Simulation summary

| formula | symmetry | system | measured | method | volume [Å³ per atom] |
|---|---|---|---|---|---|
| Pd$_{3}$In$_{2}$Bi$_{4}$ | P4/mmm | - | - | r2SCAN | 24.0 |
| Rb$_{2}$Te$_{3}$ | Cmc2$_{1}$ | - | Rb2Te3 (Pnma): volume = 40.83 Å³/atom (diffraction) | r2SCAN+rVV10 | 40.3 |
| CsGa$_{3}$As$_{2}$S$_{2}$ | I-4m2 | - | - | r2SCAN+rVV10 | 24.3 |
| CuMg$_{2}$AlSe$_{4}$ | I-4 | - | - | r2SCANh | 23.8 |
| TiFe$_{5}$ | F-43m | - | - | PBE | 12.4 |
| NOCl | Pnma | - | - | r2SCAN+D4 | 20.2 |
| Ca2Pb3O8 | R-3m | - | - | r2SCAN+rVV10 | 15.2 |
| Tl2HgZnF6 | R-3 | - | - | r2SCAN | 15.9 |
| NiPdPt | Pmmm | - | - | PBE | 14.1 |
| SmOsAl$_{4}$Ge$_{2}$ | R-3m | - | - | r2SCAN | 19.5 |
| Li$_{4}$CaEuSi$_{2}$ | R-3m | - | - | r2SCAN+rVV10 | 17.9 |
| ordered RhGe$_{0.5}$Si$_{0.5}$ | P2$_{1}$/m | - | - | r2SCAN | 14.4 |
| Zr$_{3}$Ti$_{2}$SiAs$_{2}$ | Cmcm | - | - | r2SCAN | 17.7 |
| cubic KY$_{3}$F$_{10}$ | - | - | volume = 13.77 Å³/atom (293 K, diffraction) | r2SCAN | 13.7 |
| Mo$_{2}$O$_{5}$ | C2/c | - | - | r2SCAN+U | 11.6 |
| SrPdSi$_{3}$ | I4mm | - | - | PBE | 18.9 |
| Na2PdP2 | Pbca | - | - | r2SCAN+rVV10 | 17.8 |
| zinc-blende CoO | - | - | CoO (Fm-3m): volume = 9.65 Å³/atom (diffraction) | HSE06 | 11.8 |
| LiNiCoO$_{4}$ | Imma | - | - | r2SCAN+U | 9.0 |
| LuTiGe | I4/mmm | no spin | - | r2SCAN | 19.9 |
| Ba2AuAs | P21/m | - | - | r2SCAN | 34.0 |
| V$_{2}$Co$_{3}$Si | P6$_{3}$/mmc | - | - | r2SCAN | 11.6 |
| cotunnite-type PbBr$_{2}$ | Pnma | - | volume = 30.32 Å³/atom (diffraction) | optB86b-vdW | 30.4 |
| Ba$_{3}$ThSe$_{7}$ | Imm2 | - | - | r2SCAN+rVV10 | 31.5 |
| Pa$_{2}$Sc$_{2}$ZrPt$_{5}$ | Cmcm | no spin | - | r2SCAN | 20.2 |
| Sr$_{2}$Cu$_{3}$O$_{2}$(BO$_{3}$)$_{2}$ | C2/m | - | - | r2SCAN | 13.8 |
| Cs$_{8}$Co$_{2}$S$_{5}$Cl$_{3}$ | Cm | - | - | r2SCAN+rVV10 | 35.4 |
| UCuSi | P6$_{3}$/mmc | - | - | r2SCAN | 19.1 |
| Tl$_{4}$MnS$_{3}$ | P3m1 | - | - | r2SCAN | 29.6 |
| LiBaAsP$_{6}$ | R3 | - | - | r2SCAN | 30.4 |
| TaBe$_{4}$C$_{3}$ | R-3m | - | - | r2SCAN | 7.8 |
| CsLi$_{2}$BP$_{2}$ | I4/mmm | - | - | r2SCAN+rVV10 | 22.0 |